1. α-quartz SiO2 (P3121), +3% biaxial strain in the (0001) plane: PBEsol (remark: without LO-TO splitting) ω$_{max}$(Γ) 1151 1/cm [experimental value: unstrained SiO2 (P3221): highest zone-centre phonon = 1157 cm⁻¹ (1.5 K, infrared reflectivity fit)]
2. titanium mononitride, -2.4% axial strain in the [110] direction: SevenNet-0 (machine-learned potential) (remark: without LO-TO splitting) ω$_{max}$(Γ) 527 1/cm
3. C15 HfW2 (Fd-3m): PBEsol (remark: without LO-TO splitting) ω$_{max}$(Γ) 276 1/cm
4. Mo$_{3}$Ti (Pm$\bar{3}$n): PET-OMat-S (machine-learned potential) (remark: without LO-TO splitting) ω$_{max}$(Γ) 265 1/cm
5. Zr$_{2}$RuB (P6$_{3}$/mmc): PBEsol (remark: without LO-TO splitting) ω$_{max}$(Γ) 518 1/cm
6. Ta$_{3}$InC (Pm$\bar{3}$m): PET-OMAD-S (machine-learned potential) (remark: without LO-TO splitting) ω$_{max}$(Γ) 705 1/cm
7. ScInAlN$_{3}$ (P3m1): PET-OMAD-S (machine-learned potential) (remark: without LO-TO splitting) ω$_{max}$(Γ) 665 1/cm
8. NbTiN2 (P-6m2): MACE-MPA-0 (machine-learned potential) (remark: without LO-TO splitting) ω$_{max}$(Γ) 629 1/cm
9. RuCuAl (F$\bar{4}$3m): PBEsol (remark: without LO-TO splitting) ω$_{max}$(Γ) 288 1/cm
10. rhombohedral germanium monotelluride, (0001) biaxial strain, ε$_{∥}$ = -3%, ε$_{⊥}$ = 0: PET-OMAD-S (machine-learned potential) (remark: without LO-TO splitting) ω$_{max}$(Γ) 90 1/cm [experimental value: unstrained GeTe (rhombohedral ferroelectric, R3m): highest zone-centre phonon = 127 cm⁻¹ (Raman scattering)]
11. rhombohedral sodium azide: PET-OMAD-S (machine-learned potential) (remark: without LO-TO splitting) ω$_{max}$(Γ) 2192 1/cm
12. B3 beryllium selenide, pressurized to 5 GPa: GFN1-xTB (tight binding) (remark: without LO-TO splitting) ω$_{max}$(Γ) 593 1/cm [experimental value: BeSe (F-43m): highest zone-centre phonon = 501 cm⁻¹ (film, Raman scattering)]